{"compound": "NaSn", "space_group": "#123", "system": "fixed NaBi cell", "method": "DFT (r2SCAN)", "remark": "doubtful: the k-mesh, or the interpolation on it, may be too coarse", "density of states within about 0.2 eV of the Fermi level [states/eV per atom]": 0.495}
{"compound": "YP", "space_group": "Fm-3m", "lab value": "density = 4.32 g/cm³ (X-ray), a = 5.661 Å (X-ray diffraction)", "method": "DFT (PBEsol)", "density [g/cm³]": 4.525, "mean distance to the nearest neighbour [Å]": 2.802, "lattice constant a [Å]": 5.604, "mean distance from the P site to its 6 nearest neighbours [Å]": 2.802}
{"compound": "Sr2ZnN2", "space_group": "#139", "system": "at p = 10 GPa", "method": "DFT (PBEsol)", "lowest optical phonon at the zone centre (negative if imaginary) [cm⁻¹]": 104.0, "mean lattice thermal conductivity at 300 K [W/(m K)]": 13.66, "lattice thermal conductivity across the c axis at 300 K [W/(m K)]": 12.05, "lattice thermal conductivity along the c axis at 300 K [W/(m K)]": 16.88, "mean lattice thermal conductivity at 300 K with a single isotope of each element [W/(m K)]": 14.29}
{"compound": "ZnO", "space_group": "#216", "system": "(001)-plane biaxial strain: +1.2%", "method": "Tersoff (force field)", "lowest optical phonon at the zone centre (negative if imaginary) [cm⁻¹]": 576.7}
{"compound": "VZrCSi", "space_group": "#123", "method": "DFT (PBE)", "remark": "doubtful: it includes the strain energy of another functional's geometry", "formation energy [eV per atom]": -0.15}
{"compound": "hcp Mg", "space_group": "P63/mmc", "lab value": "shear modulus = 17 GPa (298 K, annealed), Young's modulus = 44 GPa (tensile), C11 = 59.4 GPa (hcp, single crystal, 300 K, adiabatic), C12 = 26 GPa (hexagonal, single crystal), C13 = 21.7 GPa (experimental value quoted from the AIP Handbook), C33 = 61.5 GPa (hexagonal, single crystal, 298 K, adiabatic)", "method": "PET-OMAD-S (machine-learned potential)", "shear modulus (Hill average) [GPa]": 19.65, "Young's modulus (Hill average) [GPa]": 49.76, "elastic constant C11 [GPa]": 62.87, "elastic constant C12 [GPa]": 25.17, "elastic constant C13 [GPa]": 18.91, "elastic constant C33 [GPa]": 67.66}
{"compound": "γ-TiAl", "system": "at p = 4 GPa", "method": "DFT (PBEsol)", "volume [Å³ per atom]": 15.3}
{"compound": "CaAlSiH", "space_group": "P3m1", "method": "HSE06@PBE", "calculated band gap [eV]": 0.74}
{"compound": "W2PtAl5", "space_group": "#123", "method": "DFT (PBEsol)", "remark": "without LO-TO splitting", "highest zone-center phonon frequency [cm⁻¹]": 357}
{"compound": "delafossite YCuO2", "space_group": "#166", "method": "DFT (r2SCAN)", "volume [Å³ per atom]": 15.3}
{"compound": "GaBSb2", "space_group": "#115", "method": "LAK", "volume [Å³ per atom]": 24.4}
{"compound": "TaWTi2", "space_group": "#216", "method": "DFT (PBEsol)", "longitudinal speed of sound in a polycrystal [km/s]": 4.607, "transverse speed of sound in a polycrystal [km/s]": 2.061, "elastic Debye temperature [K]": 272.8}
{"compound": "InAlN2", "space_group": "R3m", "system": "+1.6% biaxial strain in the (0001) plane, other dimensions held", "method": "DFT (PBEsol)", "mean electron effective mass [electron masses]": 0.12}
{"compound": "Na4HCl3", "space_group": "#221", "method": "DFT (PBE)", "bulk modulus [GPa]": 23}
{"compound": "LiZnN", "space_group": "#216", "system": "(111)-plane biaxial strain: +3%", "lab value": "unstrained LiZnN (antifluorite type, F-43m): density = 4.61 g/cm³; unstrained LiZnN (fluorite type, F-43m): a = 4.877 Å", "method": "DFT (PBEsol)", "lattice constant a [Å]": 4.929, "density [g/cm³]": 4.796, "mean distance to the nearest neighbour [Å]": 2.066, "shortest distance from Zn to its first shell of neighbours [Å]": 2.073, "longest distance from Zn to its first shell of neighbours [Å]": 2.154, "strain normal to the (111) plane [%]": -1.791}
{"compound": "AgAl3", "space_group": "Pm-3m", "method": "PET-OMAD-S (machine-learned potential)", "volume [Å³ per atom]": 16.3}
{"compound": "HfNi2Si2", "space_group": "I4/mmm", "method": "PET-OMAD-S (machine-learned potential)", "shear modulus (Hill average) [GPa]": 68.71, "Young's modulus (Hill average) [GPa]": 182.3, "elastic constant C11 [GPa]": 242.4, "elastic constant C12 [GPa]": 125.0, "elastic constant C13 [GPa]": 148.8, "elastic constant C33 [GPa]": 254.5}
{"compound": "B2AsSb", "space_group": "#115", "method": "PBE+SOC", "volume [Å³ per atom]": 16.1}
{"compound": "hcp Ti", "system": "at p = 1.5 GPa", "lab value": "Ti (P63/mmc) at ambient pressure: volume = 17.66 Å³/atom (diffraction)", "method": "optB88-vdW", "volume [Å³ per atom]": 16.8}
{"compound": "L12 ScIn3", "method": "DFT (PBEsol)", "remark": "without LO-TO splitting", "highest zone-center phonon frequency [cm⁻¹]": 190}
{"compound": "LiIrAl2", "space_group": "Fm-3m", "method": "PET-OMAD-S (machine-learned potential)", "formation energy [eV per atom]": -0.70}
{"compound": "InAlP2", "space_group": "P-4m2", "system": "on the lattice of GaAlP2", "method": "DFT (PBE)", "mean electron effective mass [electron masses]": 0.32}
{"compound": "smithsonite (ZnCO3)", "space_group": "#167", "method": "DFT (PBEsol)", "elastic constant C33 [GPa]": 156.5, "elastic constant C44 [GPa]": 42.65, "Poisson's ratio (Hill average)": 0.317, "longitudinal speed of sound in a polycrystal [km/s]": 6.769, "transverse speed of sound in a polycrystal [km/s]": 3.502, "elastic Debye temperature [K]": 554.3}
{"compound": "rock-salt PbSe", "space_group": "Fm-3m", "system": "-2.4% biaxial strain in the (001) plane, other dimensions held", "method": "DFT (LDA)", "energy relative to the unstrained cell [meV/atom]": 16.79, "mean in-plane stress, positive in tension [GPa]": -4.521}